Simulation summary

compound  symmetry  system  measured  method  remark  result
Mg1 O1  Fm-3m, No. 225  temperature: 300, carriers: electrons, doping: 19  -  r2SCAN meta-GGA  -  CBM deformation potential E_def 8.1 eV; electronic dielectric constant supplied to AMSET 3.0; DC dielectric constant specified in the AMSET settings 9.8; effective energy of the polar optical phonons 89 meV; longitudinal modulus M passed to AMSET 347 GPa
Hg2 Ra3  P4/mbm, No. 127  -  -  r2SCAN meta-GGA  -  volumetric mass density 7.83 g/cc; formation energy ΔEcp relative to the most competing phases 35 meV/atom; cohesive energy Ec 1.44 eV per atom; Fermi-level density of states 1.23 per eV per atom
Al1 Bi1 F6  Fm-3m, No. 225  -  -  r2SCAN meta-GGA  -  ΔEf -3.17 eV per atom
CdTiP2O8  C2/m  temperature: 300  -  Boltzmann equation in PET-MAD (on a structure that the potential relaxed and DFT didn't)  -  phonon mean free path at 50% cumulative lattice thermal conductivity at 300 K (BTE, machine-learning potential) 3.8 nm
Pb2InNb3O10  Pmc21  -  -  r2SCAN meta-GGA  or more  effective electron mass mn* in the direction of largest mass 50 m0; effective hole mass mh* along the direction of largest mass 50 m0
As1 K1 Rh1  P4/nmm, No. 129  -  -  r²SCAN+rVV10  -  ΔEf -0.59 eV per atom
B9 F8 Y8  Amm2, No. 38  -  -  r²SCAN+rVV10  -  minimum plasma frequency over polarization directions 0.72 eV; solar absorptance αs (flat surface) 60 %; quasi-static Q_LSPR (−ε1/ε2) at 633 nm 0.00; optical reflectance for 633 nm light 27 %; visible light transmission (VLT) at 10 nm film thickness 68 %; difference in %R between polarizations (λ = 633 nm) 18 points
Be1 C1 Th1  Cmcm, No. 63  -  -  r²SCAN+rVV10  -  net magnetic moment μ 0.00 μB per atom
ErMoC2  Pnma  -  -  r²SCAN with the coupling to phonons  -  electronic specific heat coefficient γ calculated with r2SCAN 4.57 mJ/(mol K²)
H3 K3 Pd1  P4/mmm, No. 123  -  -  r²SCAN+rVV10  -  net magnetic moment μ 0.00 μB per atom
S8 Sn3 Ta1  P-3m1, No. 164  wavelength: 633, thickness: 200  -  PBEsol, from the optical spectrum  -  free-carrier plasma energy 2.07 eV
As3 F1 Hg2  C2/c, No. 15  -  -  r²SCAN+rVV10  -  volumetric mass density 7.69 g/cc; formation energy ΔEcp relative to the most competing phases 91 meV/atom; cohesive energy Ec 2.34 eV per atom
Li3ICl6  P-1  -  -  r²SCAN+D4  -  mean atomic volume 24.8 Å³ per atom
La1 Rb1 Se2  R-3m, No. 166  temperature: 300  -  r²SCAN+rVV10  -  phonon thermal conductivity κph in the direction where it is highest, from the Boltzmann equation with r2SCAN at 300 K 3.71 W/(m K); average LTC at 300 K excluding isotope scattering, from r2SCAN Boltzmann transport calculations 3.16 W/(m K); four-phonon contribution to the total scattering rate of heat-carrying phonons at 300 K (BTE, r2SCAN) 11 %; MFP below which phonons contribute 50% of κ_lat at 300 K (r²SCAN, BTE) 17.3 nm
spinel Y2CdS4  Fd-3m  -  -  r2SCAN meta-GGA  -  effective hole mass mh* along the direction of largest mass 1.09 m0; energy separation to the next band at the valence band maximum 0.00 eV; Nv*K* (holes) 4.0
Li2MgBi  Fm-3m  -  -  r2SCAN meta-GGA  -  theoretical band gap 0.00 eV
Y2Sb2TeI  P4/nmm  wavelength: 633, thickness: 10  -  GGA-PBE  -  chroma √(a*² + b*²) 3; solar absorptance αs (flat surface) 55 %; visible light transmission (VLT) at 10 nm film thickness 38 %; hyperbolic bandwidth 0.47 eV; difference in %R between polarizations (λ = 633 nm) 2 points
O4 P1 Y1  I41/amd, No. 141  temperature: 300  thermal conductivity = 12.02 W/(m K) (polycrystal, 98% dense, 293 K, from thermal diffusivity and specific heat)  Boltzmann equation in PET-MAD, on a structure that the potential relaxed and DFT didn't  -  average lattice thermal conductivity at 300 K from the Boltzmann transport equation with a machine-learned potential 16.47 W/(m K); phonon thermal conductivity in the direction of highest conductivity at 300 K from Boltzmann transport calculations with an ML potential 24.20 W/(m K); MLIP-BTE phonon thermal conductivity at 300 K, minimised over all directions 12.6 W/(m K); lattice thermal conductivity anisotropy ratio κ_max/κ_min at 300 K (BTE, machine-learned potential) 1.92; orientation-averaged phonon thermal conductivity at 300 K excluding phonon-isotope scattering (BTE with MLIP force constants) 16.50 W/(m K); mean relative phonon linewidth at 300 K (BTE, machine-learning potential) 1.0 %
Ag1 Cs1 Se1  P63/mmc, No. 194  -  -  HSE06+D3  -  theoretical minimum vertical gap between the valence and conduction bands 1.35 eV; volumetric mass density 5.80 g/cc
Hg1 P1 Pd5  P4/mmm, No. 123  -  -  GGA-PBEsol  -  mean atomic volume 15.3 Å³ per atom
Ba2 Cl1 K1 Se2  P3m1, No. 156  -  -  vdW-DF-cx  -  mean atomic volume 35.0 Å³ per atom
Po3 Rb1 Sc1 Zn1  Cmcm, No. 63  -  -  r²SCAN+rVV10  -  average electron effective mass 0.68 m0
Mo2CH  P63/mmc, No. 194  -  -  DFT-LDA  -  1/α at 30.4 nm (TDDFT) 7.5 nm; 1/α at 58.4 nm (TDDFT) 5.6 nm; reflectivity at 30.4 nm (TDDFT) 2.55 %; reflectivity at 58.4 nm (TDDFT) 38.6 %
K1 Pt2 Te2  P63/mmc, No. 194  -  -  GGA-PBEsol  -  phonon-limited resistivity along the most conductive direction at 300 K 20.62 uOhm cm; resistivity anisotropy ρ_max/ρ_min 7.54; phonon-limited electrical resistivity at 77 K from the Ziman formula 5.85 uOhm cm; phonon-limited TCR at 300 K 0.35 % per K; Drude transport lifetime τtr at T = 300 K 17.3 fs; DFT-PBEsol intraband plasma frequency 3.12 eV
CsRbPb2F6  Pmc21  -  -  at 0 K, r²SCAN  -  largest linear electro-optic coefficient at constant strain 11.11 pm/V; maximum clamped electro-optic figure of merit n³r 49.7 pm/V; highest ratio of constant-strain n³r to relative permittivity along the field 3.55 pm/V
NbSCl2  C2  -  -  r²SCAN+rVV10  -  volumetric mass density 3.49 g/cc; formation energy ΔEcp relative to the most competing phases 152 meV/atom; cohesive energy Ec 4.45 eV per atom
Au1 Li4 Na1 O4  C2/m, No. 12  -  -  r²SCAN+rVV10  -  theoretical band gap 2.11 eV
ordered Sc0.2In0.8N  Cmc21, No. 36  -  -  r2SCAN meta-GGA  -  theoretical minimum vertical gap between the valence and conduction bands 0.74 eV
F4 Li2 Mg1  C2/m, No. 12  -  -  r2SCAN meta-GGA  without LO-TO splitting  maximum zone-center phonon frequency (no LO-TO splitting) 605 cm^-1
L12 NaPb3  -  -  -  linear response in PBEsol  -  dimensionless e-ph coupling constant 1.01
F1 O4 Rb3 Te1  P-43m, No. 215  -  -  r2SCAN meta-GGA  -  net magnetic moment μ 0.00 μB per atom
Ba2 H4 Pt1  P-6m2, No. 187  -  -  HSE06 hybrid DFT  -  theoretical minimum vertical gap between the valence and conduction bands 0.96 eV